[DFT (LDA)] La2AuCoSb4 (P-4m2), -0.75% biaxial strain in the (001) plane: net magnetic moment μ = 0.21 μ_B/atom
[PBE+D3(BJ)] monoclinic Hf4S7Se (Pm): enthalpy of formation = -1.65 eV/atom
[DFT (PBEsol)] monoclinic NbPtS4 (P2/m), pressurized to 6 GPa: V/N = 16.9 Å^3/atom
[Tersoff (force field)] monoclinic Ge2Si (C2/m), pressurized to 8 GPa: V/N = 20.0 Å^3/atom
[DFT (PBEsol)] Bi2Br2HfZr, sheet: density of states within about 0.2 eV of the Fermi energy = 0.506 states/eV per atom
[DFT (PBEsol)] tetragonal N2OSn2Ti (I4/mmm): density of states within about 0.2 eV of the Fermi energy = 0.340 states/eV per atom
[PBEsol+D3] trigonal Cd4S3Te (P3m1): stiffness matrix element C44 = 9.95 GPa, Hill-averaged Poisson ratio = 0.409, longitudinal acoustic velocity (polycrystalline average) = 3.928 km/s, transverse wave speed c_T in a polycrystalline solid = 1.543 km/s, Debye temperature from elastic constants = 176.1 K
[DFT (PBE)] AlAg (R-3m) (remark: without LO-TO splitting): ω_max(Γ) = 243 cm^-1
[DFT (PBEsol)] orthorhombic FePb3S4 (Cmmm): net magnetic moment μ = 0.50 μ_B/atom
[DFT (PBE)] NiAs-type molybdenum mononitride (P6_3/mmc): V/N = 10.1 Å^3/atom [experiment: MoN (P63mc): volume 10.01 Å³/atom (diffraction)]
[Stillinger-Weber (force field)] Cd5HgS3Se3 (P3m1): V/N = 26.3 Å^3/atom
[revPBE] Pt3IrAl4 (R3), +2% uniaxial strain along [0001]: density of states within about 0.2 eV of the Fermi energy = 0.466 states/eV per atom
[WC] tetragonal titanium aluminide (P4/nmm): computed band gap E_g = 0.00 eV [experiment: TiAl (phase not stated): band gap 0 eV (metallic, no gap)]
[LAK] cubic LiNaO8Zr4 (F-43m) (remark: doubtful: it includes the strain energy of another functional's geometry): enthalpy of formation = -3.19 eV/atom
[DFT (PBE)] Zr2PtNiSn2 (R3m), +3% uniaxial strain along [1-100], other dimensions held: avg. NN distance r_NN = 2.696 Å, shortest bond length from Ni to its first coordination sphere = 2.657 Å, maximum distance from Ni to its first-shell neighbors = 2.787 Å
[DFT (r2SCAN)] trigonal Al3Ga2N6Y (P3m1) (remark: without LO-TO splitting): ω_max(Γ) = 843 cm^-1